Simulation summary

According to PBEsol+SOC, a (110) film of HfRu (about 11 Å thick, with Be for the outermost Hf) has a density of states within about 0.2 eV of the Fermi level of 0.532 states/eV per atom. At the DFT (PBEsol) level, the (11-20) surface plane of ε-elemental iron (4.9 Å thick) (remark: doubtful) shows a density of states within about 0.2 eV of the Fermi level of 2.208 states/eV per atom. According to DFT (PBEsol), the (111) surface plane of L12 Fe₃Ni [Pm-3m] (4.1 Å thick) has a density of states within about 0.2 eV of the Fermi level of 1.182 states/eV per atom, a spin polarisation near the Fermi level of -74.04 % and a largest spin moment on one atom of 2.764 μB. According to DFT (PBE), a (110) film of elemental tin (thickness t ≈ 10 Å) (remark: doubtful) has a density of states within about 0.2 eV of the Fermi level of 0.610 states/eV per atom. According to DFT (PBEsol), the (100) surface of SrRu2As2 [I4/mmm] (6.2 Å film) has a density of states within about 0.2 eV of the Fermi level of 0.593 states/eV per atom. At the DFT (LDA) level, the (001) surface plane of ZrSi2-type hafnium digermanide (3.7 Å thick) shows a density of states within about 0.2 eV of the Fermi level of 0.764 states/eV per atom. At the DFT (LDA) level, CoNiAl₂ [P2₁] shows a density of states within about 0.2 eV of the Fermi level of 0.793 states/eV per atom. According to DFT (r2SCAN), a (010) film of Fe₂Co (~8 Å slab cut parallel to {110} of the cubic parent structure, with Mn occupying the outermost Fe sites) has a density of states within about 0.2 eV of the Fermi level of 0.716 states/eV per atom, a spin polarisation near the Fermi level of -56.45 % and a largest spin moment on one atom of 3.496 μB. According to DFT (PBE), the (10-11) surface plane of Pd₂Cu₃ [R-3m] (9.3 Å thick) has a density of states within about 0.2 eV of the Fermi level of 0.754 states/eV per atom. According to WC, a (11-20) film of YGa₂ (around 13 angstroms thick, outermost gallium swapped out for lithium) has a density of states within about 0.2 eV of the Fermi level of 0.800 states/eV per atom. According to DFT (PBEsol), the (010) surface plane of TaNbAsP [Imm2] (5.1 Å thick) has a density of states within about 0.2 eV of the Fermi level of 0.913 states/eV per atom. At the DFT (PBEsol) level, the (100) surface plane of PtNiSi₂ [Pmn2₁] (5.2 Å thick) shows a density of states within about 0.2 eV of the Fermi level of 0.432 states/eV per atom. According to DFT (PBEsol), HfNbCN [R3m] has a density of states within about 0.2 eV of the Fermi level of 0.325 states/eV per atom and a mean Fermi velocity of 6.775 10⁵ m/s. At the rSCAN level, the (001) surface plane of B20 manganese monogermanide (7.0 Å thick) shows a density of states within about 0.2 eV of the Fermi level of 0.592 states/eV per atom, a spin polarisation near the Fermi level of -30.88 % and a largest spin moment on one atom of 3.352 μB. According to revPBE, the (110) surface plane of fct CoPt (5.6 Å thick) has a density of states within about 0.2 eV of the Fermi level of 1.518 states/eV per atom, a spin polarisation near the Fermi level of -67.89 % and a largest spin moment on one atom of 2.055 μB. At the PBE+SOC level, the (100) surface plane of NbSiAs [P4/nmm] (5.3 Å thick) shows a density of states within about 0.2 eV of the Fermi level of 0.869 states/eV per atom. According to DFT (PBEsol), the (11-20) surface plane of LaYAl₆ [P-6m2] (16.1 Å thick) has a density of states within about 0.2 eV of the Fermi level of 0.444 states/eV per atom. According to DFT (PBEsol), the (110) surface of RuO2 [Pa-3] (6.8 Å film) has a density of states within about 0.2 eV of the Fermi level of 0.600 states/eV per atom. At the DFT (PBEsol) level, a (001) film of zirconium disilicide (around 9 angstroms thick, outermost zirconium swapped out for hafnium) shows a density of states within about 0.2 eV of the Fermi level of 0.372 states/eV per atom. At the PBE+rVV10L level, a sheet of TaAsBr [R3m] (1L nanosheet) shows a density of states within about 0.2 eV of the Fermi level of 1.045 states/eV per atom. At the DFT (LDA) level, the (110) surface plane of B19 MgCd (8.2 Å thick) shows a density of states within about 0.2 eV of the Fermi level of 0.366 states/eV per atom. At the WC+SOC level, FeB-type YPt [Pnma] shows a density of states within about 0.2 eV of the Fermi level of 0.563 states/eV per atom. At the DFT (LDA) level, the (010) surface plane of B27 titanium monosilicide (7.3 Å thick) shows a density of states within about 0.2 eV of the Fermi level of 0.712 states/eV per atom. According to DFT (PBE), a (0001) film of cobalt metal (around 12 angstroms thick, outermost cobalt swapped out for ruthenium) has a density of states within about 0.2 eV of the Fermi level of 1.127 states/eV per atom, a spin polarisation near the Fermi level of -20.76 % and a largest spin moment on one atom of 1.625 μB. Experimentally, LaMn2Si2 (I4/mmm) has an ordered moment of 2.74 μB (for Mn, 4.2 K, neutron powder diffraction). According to DFT (PBE), LaMn₂Si₂ [I4/mmm] has a density of states within about 0.2 eV of the Fermi level of 0.616 states/eV per atom, a spin polarisation near the Fermi level of -14.23 % and a largest spin moment on one atom of 1.936 μB. At the DFT (LDA) level, a (11-20) film of titanium monosulphide (thickness t ≈ 11 Å) shows a density of states within about 0.2 eV of the Fermi level of 0.819 states/eV per atom. According to DFT (LDA), CaHfNP [R3m] has a density of states within about 0.2 eV of the Fermi level of 0.165 states/eV per atom and a mean Fermi velocity of 5.804 10⁵ m/s. According to DFT (PBE), a sheet of InAsS₄ [P2/m] (2-layer slab) (remark: doubtful) has a density of states within about 0.2 eV of the Fermi level of 0.247 states/eV per atom. According to DFT (PBE), the (001) surface plane of rock-salt titanium(III) nitride (12.7 Å thick) has a density of states within about 0.2 eV of the Fermi level of 0.374 states/eV per atom. At the DFT (PBEsol) level, the (10-10) surface plane of HfZr₂CN₂ [P-3m1] (11.2 Å thick) shows a density of states within about 0.2 eV of the Fermi level of 0.325 states/eV per atom. According to DFT (LDA), the (110) surface plane of RuCoAl₂ [P4/mmm] (8.2 Å thick) has a density of states within about 0.2 eV of the Fermi level of 0.976 states/eV per atom. At the DFT (LDA) level, the (100) surface plane of FeB-type hafnium monosilicide (6.8 Å thick) shows a density of states within about 0.2 eV of the Fermi level of 0.454 states/eV per atom.